Computed values

LiSr2AgO4 in P4/mmm, +3% strain along the [001] axis, no transverse cell relaxation by PBEsol (remark: without LO-TO splitting) → top zone-centre optical mode 581 cm-1
Mg3Zn2S3Se2 in R3m by PET-OMat-S (machine-learned potential) → incompressibility 55 GPa
MgCdZn4Se2Te4 in C222 by vdW-DF3-opt2 → directional harmonic mean hole mass ⟨1/mh*⟩⁻¹ 0.208 m_e
Mg4As2O in I4/mmm by LDA → total (electronic + ionic) dielectric constant 28.5
ZnCdO2 in I-42d, under an applied pressure of 12 GPa by r2SCAN → unit-cell parameter a 5.322 Å, unit-cell parameter c 6.584 Å, crystal density 7.473 g/cm³, average nearest-neighbor distance 1.997 Å, mean bond length between the Zn site and its 4 nearest neighbours 1.935 Å
AgPN2 in I-42d by r2SCAN (remark: doubtful: two programs disagree under PBEsol) → formation energy per atom -0.17 eV per atom
Heusler TaRu2Al in Fm-3m by r2SCAN → unit-cell parameter a 6.152 Å, crystal density 11.70 g/cm³, average nearest-neighbor distance 2.664 Å; vs expt.: a = 6.13 Å (powder X-ray diffraction)
AgZn2AlO4 in I-42m by LDA → cell volume per atom 11.7 Å^3/atom
boron subphosphide (B6P) in R-3m, under an applied pressure of 10 GPa by PBEsol → theoretical minimum direct energy gap 2.412 eV
Ba2AgP in R3m by sX-LDA → theoretical band gap 0.94 eV
MgPt2Si2 in C2/m by AM05 → cell volume per atom 16.3 Å^3/atom
Sr2PbS4 in P21/m by PBEsol (remark: without LO-TO splitting) → top zone-centre optical mode 341 cm-1
V2ZnN in R-3m by PBEsol (remark: without LO-TO splitting) → top zone-centre optical mode 668 cm-1
Sc2NiZn3 in R-3m by PBEsol+DMFT → largest screened d-shell local moment in the paramagnetic phase 0.055 μ_B, largest instantaneous d-shell moment m_inst 0.971 μ_B, mass enhancement m*/m 1.067
Hg5Se3Te2 in R3m by Stillinger-Weber (force field) → minimum optical phonon frequency ω_min at the Γ point (imaginary modes negative) 23.12 cm-1
Pb5Si3 in Amm2 by r2SCAN → density of states within about 0.2 eV of the Fermi energy 0.421 states/eV per atom